First-principles data

chalcopyrite cadmium silicon arsenide (I$\bar{4}$2d), under +1.5% shear between [110] and [001] by MACE-MPA-0 (machine-learned potential) (remark: without LO-TO splitting) → highest phonon wavenumber at q = 0 (without LO–TO splitting) 341 cm-1
LaTaO4 (Cmc21) by r²SCAN → volume 13.7 A^3/atom [observed: volume = 13.70 Å³/atom (diffraction)]
Mg$_{2}$NF (I4$_{1}$/amd), -2% equibiaxial strain in (110) by GGA-PBEsol → volume 10.6 A^3/atom [observed: unstrained Mg2NF (I41/amd): volume = 11.00 Å³/atom (diffraction)]
PdAg$_{3}$Zn$_{4}$ (P4/mmm) by r²SCAN → volumetric mass density 9.490 g/cm^3, average nearest-neighbor distance 2.684 angstrom, unit-cell parameter a 3.102 angstrom, c 12.58 angstrom, average distance from the Ag site to its first coordination shell 2.855 angstrom
Ca$_{3}$SrNb$_{2}$O$_{9}$ (P$\bar{3}$m1) by HSE → ΔE$_{f}$ -2.87 eV atom⁻¹
Hf$_{2}$ZrPbO$_{8}$ (I$\bar{4}$) by r²SCAN → ΔE$_{f}$ -3.02 eV atom⁻¹
NbCoNiSi$_{2}$ (I$\bar{4}$m2) by HSE (remark: doubtful) → elastic stiffness c44 103.9 GPa, Poisson's ratio (Hill) 0.287, speed of sound (longitudinal, polycrystalline) 6.865 km s⁻¹, transverse sound velocity v$_{t}$ of the polycrystalline aggregate 3.752 km s⁻¹, Debye temperature derived from elastic moduli 531.4 K
Cu$_{2}$HgGeTe$_{2}$SSe (Cm), [001] axis strained uniaxially by -2.4% by HSE (remark: doubtful) → calculated electronic band gap 0.51 eV